r²SCAN gives Cs6NbF12 (R-3) a volume of 28.7 Å3/atom.
r²SCAN gives Ti2Au3Zn (P-3m1) a volume of 16.6 Å3/atom.
r²SCAN gives AuGaS2 (R-3m) a volume of 20.2 Å3/atom.
r2SCAN+U gives Sr5Np5O18 (P-1) a volume of 15.2 Å3/atom.
r²SCAN predicts that MnCoNi14 (Amm2) has a volume of 10.7 Å3/atom.
r2SCAN+rVV10 gives Fr2NaPuAt6 (Fm-3m) a volume of 49.8 Å3/atom.
r²SCAN gives RbLi3U4S12 (Im-3) a volume of 24.0 Å3/atom.
r²SCAN predicts that SrLaAg2 (P4/mmm) has a volume of 28.9 Å3/atom.
r2SCAN+rVV10 predicts that Rb2MnGeS4 (Fddd) has a volume of 28.4 Å3/atom.
r²SCAN gives NaCe2Se4 (I-42d) a volume of 25.0 Å3/atom.
r2SCAN+rVV10 predicts that GeSbSe2I (C2/m) has a volume of 28.3 Å3/atom.
r²SCAN predicts that CaAuGaAl (C2/m) has a volume of 19.7 Å3/atom.
r²SCAN predicts that SrMg4Au5 (P4/mmm) has a volume of 19.3 Å3/atom.
r²SCAN predicts that Ba12RhAu6 (R-3) has a volume of 42.9 Å3/atom.
r²SCAN predicts that Ni3SiB (C2/m) has a volume of 9.8 Å3/atom.
r2SCAN+rVV10 gives C10H11N3O (Cc) a volume of 9.3 Å3/atom.
r²SCAN gives LiRhTeO6 (P-31c) a volume of 11.5 Å3/atom.
r²SCAN gives Y2RuGa4Ge2 (I4/mmm) a volume of 19.4 Å3/atom.
r²SCAN gives La4Y11S22 (C2/m) a volume of 24.3 Å3/atom.
r2SCAN+rVV10 gives Pb3Te2S (Immm) a volume of 31.5 Å3/atom.
r²SCAN gives Sr5AgZn4 (P4/mmm) a volume of 29.4 Å3/atom.
r2SCAN+rVV10 gives C14H12BrF3O2 (P2_1) a volume of 10.4 Å3/atom.
r²SCAN predicts that AcAsO (Cmcm) has a volume of 22.2 Å3/atom.
r2SCAN+U+rVV10 predicts that KMnNpCl6 (P-31c) has a volume of 29.6 Å3/atom.
r²SCAN predicts that KCu3Cl6 (C2/m) has a volume of 22.3 Å3/atom.
r2SCAN+rVV10 predicts that KMgPO4·6H2O (Pmn21) has a volume of 9.2 Å3/atom. As measured, KMgPO4·6H2O (Pmn21) has a volume of 9.47 Å³/atom (diffraction).
r²SCAN predicts that EuNiIn4 (Cmcm) has a volume of 22.7 Å3/atom.
r²SCAN predicts that Ca2Pd6Si (R-3m) has a volume of 17.5 Å3/atom.
r²SCAN predicts that NbMn3Pd12 (P4/mmm) has a volume of 15.0 Å3/atom.
r²SCAN predicts that TiV8Mo3 (P3m1) has a volume of 14.2 Å3/atom.
r²SCAN predicts that silver bismuthate (Cmmm) has a volume of 14.9 Å3/atom. In experiments on AgBiO3 (R-3), the volume is 14.81 Å³/atom (diffraction).
r2SCAN+U gives NaCu2MnCl6 (C2/c) a volume of 22.2 Å3/atom.